Simulation summary

Q: What does r2SCAN+rVV10 give for Tl2PbTe2 in R3m?
A: The V/N is 35.0 Å³/atom.

Task: estimate the r2SCAN+U result for lithium manganate in Pmc21.
Answer: formation enthalpy -2.03 eV atom⁻¹
Measurements on LiMn2O4 (Fd-3m) find a formation enthalpy of -1381 kJ/mol (298 K).

Task: estimate the HSE result for Cs2PbSnBi2 in P3m1.
Answer: net magnetic moment μ 0.00 μ_B/atom

Task: estimate the an independent-particle absorption spectrum (r2SCAN, shifted to HSE06's gap) result for CaLa2Cu2O6 in I4/mmm (gap: HSE06, wavelength: 589, thickness: 500).
Answer: calculated absorption onset offset E_onset − E_g 0.53 eV, refractive index n (λ = 589 nm) 2.44 and double refraction for 589 nm light 0.489

Task: estimate the GGA-PBE result for hexagonal gadolinium disilicide.
Answer: formation enthalpy -0.59 eV atom⁻¹

Task: estimate the HSE result for Si2P3H5 in R3.
Answer: calculated minimum direct band gap 4.28 eV

Q: What does r²SCAN give for Ni7Cu in P4/mmm?
A: The net magnetic moment μ is 0.59 μ_B/atom.

Q: What does r2SCAN+U give for Cd5Ni2O8 in Immm?
A: The mass density is 7.13 g/cm3 and the E_hull (compound itself excluded from the hull) is 59 meV per atom.

Task: estimate the GGA-PBE result for Zr2Rh2In in P4/mbm.
Answer: mass density 8.81 g/cm3, E_hull (compound itself excluded from the hull) -3 meV per atom, E_coh 5.94 eV atom⁻¹ and electronic density of states at the Fermi level N(E_F) 0.65 per eV per atom

Q: What does r²SCAN give for PtTl2 in I4/mcm?
A: The shear modulus μ is 16 GPa and the Young's modulus is 44 GPa.

Q: What does DD-r2SCANH give for Li5TiP3 in Imm2?
A: The calculated bandgap is 2.17 eV.

Task: estimate the r²SCAN result for LaIn2 in Imma.
Answer: net magnetic moment μ 0.13 μ_B/atom

Q: What does r²SCAN give for Pd2PtF6 in P42/mnm?
A: The net magnetic moment μ is 0.00 μ_B/atom.

Task: estimate the r²SCAN result for NiMnS2 in R-3m.
Answer: V/N 14.9 Å³/atom

Q: What does r2SCAN+rVV10 give for Cu2Zn2Al4Te9 in P1?
A: The net magnetic moment μ is 0.00 μ_B/atom.

Task: estimate the r2SCAN+U+rVV10 result for SrMnO(BO3) in Pnma.
Answer: formation enthalpy -2.73 eV atom⁻¹

Q: What does r2SCAN+D3 give for Cd2O(OH)2 in P-3m1?
A: The mass density is 5.98 g/cm3 and the E_hull (compound itself excluded from the hull) is 32 meV per atom.

Q: What does GGA-PBE give for RbICl in P-1?
A: The V/N is 65.0 Å³/atom.

Task: estimate the r²SCAN result for calcium orthovanadate in C2/m.
Answer: mass density 3.47 g/cm3, E_hull (compound itself excluded from the hull) 0 meV per atom and E_coh 6.02 eV atom⁻¹
In experiments on Ca3V2O8 (II, trigonal, R3c), the density is 3.177 g/cm³ (X-ray).

Task: estimate the r2SCAN+U result for MgNiFeO4 in Imma.
Answer: formation enthalpy -1.79 eV atom⁻¹

Q: What does r2SCAN+rVV10 give for nickel dihydroxide in P-3m1?
A: The mass density is 4.11 g/cm3 and the E_coh is 4.18 eV atom⁻¹.
Measurements on it find a density of 3.95 g/cm³ (theophrastite, calculated from X-ray cell).

Task: estimate the r2SCAN+U result for LaBiFe2O6 in Imm2.
Answer: net magnetic moment μ 0.00 μ_B/atom

Task: estimate the r2SCAN+rVV10 result for CsNaSnSe2 in Pnma.
Answer: mass density 4.29 g/cm3 and E_coh 3.21 eV atom⁻¹

Task: estimate the r²SCAN result for Ca3PCl3 perovskite.
Answer: shear modulus μ 30 GPa and Young's modulus 73 GPa